First-principles data

* Cr3Fe2K2O9 [#164]: r2SCAN+U ΔH_f -2.04 eV/atom
* MnOsF7 [P3m1]: r2SCAN with spin-orbit coupling, self-consistent K (self-consistent r2SCAN+SOC) 15.88 MJ/m³, self-consistent r2SCAN magnetic anisotropy energy per magnetic atom 7.260 meV
* F4IRb [#140]: DD-r2SCANH with spin-orbit coupling minimum direct energy gap less the fundamental gap with the dielectric-dependent hybrid DD-r²SCANH 0.04 eV
* GePtTe [#29]: r2SCAN+rVV10 ρ 10.61 g/cc, decomposition energy ΔE_d (compound minus competing phases) 9 meV per atom, cohesive energy E_c 4.73 eV/atom
* CePtSi [#44], temperature: 1200: PET-OMat, by classical dynamics at 300 K linear expansion coefficient α at 300 K from uMLIP molecular dynamics 10.6 ppm/K
* Fe2Se3 (diiron triselenide) [#12]: r2SCAN maximum magnetic moment on an individual atom 3.21 μ_B, magnetization 0.00 T, energy by which FM order is favored over the best competing order -412 meV per magnetic atom
* CrPt [#123], non-spin-polarized: PBE volume per atom 13.6 A^3/atom
* Cd3Sm [#194]: r2SCAN ρ 8.45 g/cc, decomposition energy ΔE_d (compound minus competing phases) -3 meV per atom, DOS at E_F 0.50 per eV per atom
* Ba2Br2O4Pd3 [#139]: HSE06 net magnetization 0.00 μB per atom
* GdY2As2 [R-3m]: r2SCAN volume per atom 28.2 A^3/atom
* BaP2Zn2 [#139]: PBE volume per atom 21.5 A^3/atom [observed: volume = 21.37 Å³/atom (diffraction)]
* BaMnNiP2 [#129]: r2SCAN net magnetization 0.00 μB per atom
* Fe2O3 (diiron trioxide) [#73]: r2SCAN+U volume per atom 10.4 A^3/atom [observed: Fe2O3 (R-3c): volume = 10.09 Å³/atom (diffraction)]
* AuF6Fe [#2]: r2SCAN+U maximum magnetic moment on an individual atom 3.90 μ_B, magnetization 0.00 T, energy by which FM order is favored over the best competing order -2.3 meV per magnetic atom
* Co3Ga2IrV2 [#115]: PBE maximum magnetic moment on an individual atom 1.21 μ_B, magnetization 0.46 T, absolute spin polarisation at the Fermi level 98 %, energy by which FM order is favored over the best competing order 39 meV per magnetic atom
* As3Mo2Ni4 [#38], non-spin-polarized: PBE shear modulus 59 GPa, modulus of elasticity 159 GPa